DFT results

Compound, Space group, Case, Theory, Remark, Result, experimental value
Mg₆PbO₈, No. 225, -, MACE-MPA-0 (machine-learned potential), -, lowest zone-center optical phonon frequency (negative if imaginary) 135.2 cm⁻¹, -
Zr3In2S6, C2/m, -, PET-OMAD-S (machine-learned potential), -, volume 22.6 Å³/atom, -
Fe₂Mn₃Pt₂Ni, No. 25, +3% isotropic strain within the (001) plane, PBEsol+DMFT, -, calculated bandgap energy 0.00 eV, -
cobalt diselenide, No. 12, P = 6 GPa, HSE06, -, calculated bandgap energy 0.00 eV, "CoSe2 (Pa-3) at ambient pressure: band gap = 0 eV (a metal, no gap)"
Zr₃Pd₅, No. 123, uniaxial [110] strain of +1.5%, r²SCAN, -, lattice parameter a 3.485 angstrom; c-axis lattice parameter 11.67 angstrom; ρ 9.441 g/cm^3; average nearest-neighbour interatomic distance 2.786 angstrom; minimum distance from Pd to its nearest neighbors 2.749 angstrom; longest Pd–neighbour distance in the first coordination sphere 2.975 angstrom, -
In₃GaTe₂S₂, No. 22, P = 6 GPa, WC, "doubtful: the k-mesh, or the interpolation on it, may be too coarse", volume 23.3 Å³/atom, -
Zr₂SiGeO₈, No. 51, -, r²SCAN, -, ΔH_f -2.90 eV/atom, -
TiMo4Co, C2/m, -, PET-OMat-S (machine-learned potential), -, volume 15.0 Å³/atom, -
Ta₆Mo, No. 139, P = 1.5 GPa, r²SCAN, -, volumetric strain -0.695 %, -
MgZn7Se8, I-42m, -, r²SCAN, -, CBM effective mass 0.14 mₑ, -
Ta3SnSi, Cmmm, on the lattice of Zr3SnSi, PBEsol, doubtful, density of states N(E) averaged over approximately E_F ± 0.2 eV 0.658 states/eV per atom, -
carbon dioxide-III, -, P = 6 GPa, TASK, -, m_h* (harmonic average over directions) 2.281 mₑ, -
TaNbAs₂, No. 44, +2.4% isotropic strain within the (001) plane, PBEsol+DMFT, -, highest long-lived on-site d-electron moment in the paramagnetic (PM) phase 0.038 μB; largest instantaneous d-shell magnetic moment 1.732 μB; m*/m_band 1.047, -
Ti₃NbC₂N₂, No. 166, -, SOGGA, -, density of states N(E) averaged over approximately E_F ± 0.2 eV 0.357 states/eV per atom, -
ScBi₂O₄Cl, No. 123, -, r²SCAN, -, CBM effective mass 0.28 mₑ, -
tin ditelluride, No. 186, uniaxial [0001] strain of -1.5%, rev-vdW-DF2, -, calculated bandgap energy 0.00 eV, -
BaPd₂O₃, No. 65, -, rMS-RPBEl, doubtful: it includes the strain energy of another functional's geometry, ΔH_f -1.01 eV/atom, -
Fe₃Ni₇, No. 12, +3% isotropic strain within the (001) plane, r²SCAN, -, lattice parameter a 13.15 angstrom; unit-cell parameter b 3.640 angstrom; c-axis lattice parameter 4.897 angstrom; ρ 8.460 g/cm^3; average nearest-neighbour interatomic distance 2.440 angstrom; minimum distance from Fe to its nearest neighbors 2.433 angstrom, -
Mn₂Fe₃Ga₃, No. 47, -, MACE-MPA-0 (machine-learned potential), -, volume 12.9 Å³/atom, -
Rb₃Cl₂Br, No. 164, -, PBEsol, -, ρ 3.075 g/cm^3; average nearest-neighbour interatomic distance 3.304 angstrom; lattice parameter a 4.695 angstrom; c-axis lattice parameter 11.52 angstrom; average of the 6 shortest interatomic distances from the Rb site 3.322 angstrom, -
AuPd₄, No. 139, -, HSE12s, -, calculated bandgap energy 0.00 eV, -
Cd₆S₂SeTe₃, No. 156, uniaxial [0001] strain of +1%, r²SCAN, -, volume 30.9 Å³/atom, -
CoNiRu₆, No. 65, -, r²SCAN, doubtful, ΔH_f 0.40 eV/atom, -
L12 UTl₃, -, -, r2SCAN-L, -, density of states N(E) averaged over approximately E_F ± 0.4 eV 0.679 states/eV per atom; maximum local spin moment 2.640 μB, "ordered moment = 1.6 μB (AuCu3 type, for U, 4.2 K, neutron diffraction)"